Nb7Cu (space group #139) by GFN1-xTB (tight binding) → atomic volume 18.4 Å³/atom
Al2Ti2O7 (space group #15) by TPSS (remark: doubtful) → hole eff. mass (directional harmonic avg.) 2.782 m_e
ZrFeGa (space group #189) by r2SCAN+rVV10 → near-Fermi-level density of states (DOS, window half-width ≈ 0.2 eV) 0.824 states/eV per atom
In3Te2S2 (space group #12) by MACE-MPA-0 (machine-learned potential) → formation energy from the elements -0.40 eV atom⁻¹
WC-type ZrTe by optB88-vdW → atomic volume 24.4 Å³/atom [measured: volume = 23.63 Å³/atom (diffraction)]
Ga2AlAs3 (space group #21) by PET-OMat-S (machine-learned potential) → atomic volume 23.7 Å³/atom
Ru2Co2Cu (space group #107) by PBEsol → cell parameter a 2.563 Å, unit cell dimension c 17.84 Å, ρ 10.87 g cm⁻³, avg. NN distance rNN 2.489 Å
wolframite-type NiMoO4 (space group P2/c), +0.8% uniaxial strain along [010] by PBEsol+DMFT → largest screened d-shell local moment in the paramagnetic phase 1.839 Bohr magnetons, maximum instantaneous local moment of a d shell 1.889 Bohr magnetons
BaPd2Sb2 (space group #139) by LDA → atomic volume 23.9 Å³/atom
Ta3Pd2PtIn3 (space group #189) by MACE-MPA-0 (machine-learned potential) → bulk elastic modulus 159 GPa
Cs2FeBrF6 (space group #139), spins alternating (101) planes by mTASK → maximum local spin moment 4.388 Bohr magnetons
Pt4S (space group #114) by SCAN → near-Fermi-level density of states (DOS, window half-width ≈ 0.2 eV) 0.434 states/eV per atom
Rb3ClBr2 (space group #164) by HSE06 → bulk elastic modulus 13 GPa
C4H12Cl2CoN20 (space group #104), at 16 GPa by r²SCAN → volumetric change -24.33 %
Pb3ZrTi2O9 (space group #8) by PBEsol → hole eff. mass (directional harmonic avg.) 0.526 m_e
Pb2ZrSnO6 (space group #25), +1% biaxial strain in the (001) plane by r²SCAN → E_strain 2.490 meV atom⁻¹, average in-plane stress (tensile positive) 2.773 GPa
SrLaAgZn (space group #8) by MS-B86bl → near-Fermi-level density of states (DOS, window half-width ≈ 0.4 eV) 0.898 states/eV per atom
LaRh2Ga2 (space group #129) by PET-OMat-S (machine-learned potential) (remark: without LO-TO splitting) → maximum zone-center phonon frequency (no LO-TO splitting) 232 cm⁻¹
Fe4CoPd2Ni (space group #139), +2.4% biaxial strain in the (001) plane, other dimensions held by EAM (force field) → E_strain 13.67 meV atom⁻¹, average in-plane stress (tensile positive) 6.974 GPa
ZrTi2Pt2NiGe3 (space group #44) by PBEsol → relative energy vs. Cm ordering -5.414 meV atom⁻¹
XA-type Fe2CoSi, +3% biaxial strain in the (001) plane, other dimensions held by HSE12s (remark: doubtful: the run may have ended in a false, metastable or unconverged electronic or spin state) → total magnetic moment per atom 1.90 Bohr magnetons per atom [measured: unstrained Fe2CoSi (F-43m): saturation moment per atom = 1.22 μB (polycrystal, 5 K, SQUID magnetometry at 5 T)]
Fe3Te4 (space group #12) by WC (remark: not the ground state) → total magnetic moment per atom 0.51 Bohr magnetons per atom
CoRh4 (space group #87) by SCAN → total magnetic moment per atom 0.69 Bohr magnetons per atom
BaMgAg2V2O8 (space group P-3) by LDA → computed bandgap 2.56 eV